Computed values

orthorhombic CoNi3Si8 (Cmmm), uniaxial strain ε = +3% along [010] by PBEsol → computed E_gap 0.00 eV
rocksalt scandium monosulfide by WC → computed E_gap 0.00 eV; vs measured: band gap = 0 eV (a metal, no gap)
orthorhombic magnesium cobaltite (Pmmn) by r²SCAN0 → computed E_gap 5.13 eV
monoclinic chromium(II,III) fluoride (C2/c) by LDA+U → computed E_gap 0.87 eV
monoclinic ordered CdS0.5Se0.5 (Pm) by HSE06@PBE → computed E_gap 1.62 eV
trigonal AlBNP (P3m1) by PBEsol → computed E_gap 1.12 eV
B2 ruthenium aluminide by LDA (VWN) → computed E_gap 0.00 eV; vs measured: band gap = 0 eV (metallic, no gap)
monoclinic Mg10GeBi (C2) by SCAN → computed E_gap 0.00 eV
trigonal PbZn5SeTe5 (P3m1) by HSE06@PBE (remark: doubtful: the step to a band edge, which was taken from another method's bands, may not hold here) → computed E_gap 0.88 eV
tetragonal magnesium titanate (I4/mcm) by mBJ → computed E_gap 3.10 eV; vs measured: MgTiO3 (R-3): band gap = 3.7 eV (298 K)
CdZnTe2 (R3m) by HSE06@PBE → computed E_gap 1.45 eV
orthorhombic NaAgS (Pnma) by LAK → computed E_gap 0.58 eV
ReMoSSe3 (P3m1) by PBEsol → computed E_gap 0.00 eV
SnSi4C (P3m1), +1.6% biaxial strain in the (0001) plane by rev-vdW-DF2 → computed E_gap 0.00 eV
hexagonal Zr3Si3N8 (P-6) by HSE06@PBE → computed E_gap 3.31 eV
CoCl2, sheet by LAK → computed E_gap 1.78 eV